First-principles data

[DFT-PBEsol] NaMnP [P4/nmm], (100) surface plane, 5.6 Å film: work function = 3.20 eV
[DFT (r2SCAN)] Ag2CuSn [Pmn21], (100) surface plane, 4.7 Å film: work function = 4.46 eV
[DFT-PBE] TiAl [P-6m2], (11-20) surface plane, 5.7 Å film: work function = 3.47 eV
[DFT (r2SCAN)] rock-salt ScP [Fm-3m], (001) surface, 13.3 Å film: work function = 4.46 eV
[DFT (r2SCAN)] VWSi4 [C2/m], (110) surface, 11.7 Å film: work function = 5.03 eV
[r2SCAN+rVV10] FeB-type YPt [Pnma], (010) surface plane, 6.7 Å film: work function = 3.83 eV
[DFT-PBEsol] NaCl-type InP, (110) surface plane, 3.9 Å film: work function = 4.68 eV [observed: InP (F-43m): work function 4.65 eV ((110) face)]
[DFT-PBEsol] NbWS2Te2, point defect Ta_{Nb} in a sheet, 16.7% Ta (remark: doubtful): work function = 4.86 eV
[rSCAN] ScVSi2 [Pmn21], (100) surface, 5.4 Å film: work function = 3.97 eV
[DFT-PBE] TaMo2 [Fmmm], (110) surface plane, 6.6 Å film: work function = 3.93 eV
[DFT (r2SCAN)] RuCuAl4 [R-3m], (11-20) surface plane, 8.2 Å film: work function = 4.47 eV
[BLYP] NaCl-type CrTe, (001) surface plane, 17.2 Å film: work function = 3.78 eV
[PBEsol+D3(BJ)] SnSi2CGe2 [Imm2], (010) surface plane, 3.9 Å film: work function = 4.47 eV
[DFT (LDA)] ZrMo2N3 [P6322], (10-10) surface plane, 13.0 Å film: work function = 3.51 eV
[DFT-PBEsol] W3S5Se, point defect V_{W}^× (next to 4 S and 2 Se) in a sheet, 27-atom cell (remark: doubtful): work function = 5.19 eV
[DFT (r2SCAN)] MnCo2Si, (110) slab, about 8 Å thick: work function = 4.63 eV
[DFT-PBEsol] Sn4As3 [R-3m], (10-11) surface plane, 7.0 Å film: work function = 4.40 eV
[optB88-vdW] TaSe2 [P63/mmc], two-dimensional structure, 2 layers: work function = 5.56 eV [observed: TaSe2 (P63/mmc): work function 5.5 eV (film, 4 layers, in-situ ultraviolet photoemission)]
[DFT-PBE] NbTaC2 [P4/mmm], (110) surface plane, 11.1 Å film: work function = 3.72 eV
[DFT-PBEsol] FeCrSi2 [P21], (001) surface, 13.5 Å film: work function = 4.72 eV
[DFT-PBEsol] ZrGaH3 [Cmcm], (001) surface, 5.5 Å film: work function = 4.28 eV
[hybrid DFT (HSE06)] PbSnSe3, two-dimensional structure (remark: doubtful: this k-mesh is coarse for a metal): work function = 6.10 eV
[DFT-PBEsol] CrSn2, (0001) slab, about 10 Å thick: work function = 4.17 eV
[DFT-PBE] CrNiTe2 [Imm2], (010) surface plane, 5.7 Å film: work function = 4.68 eV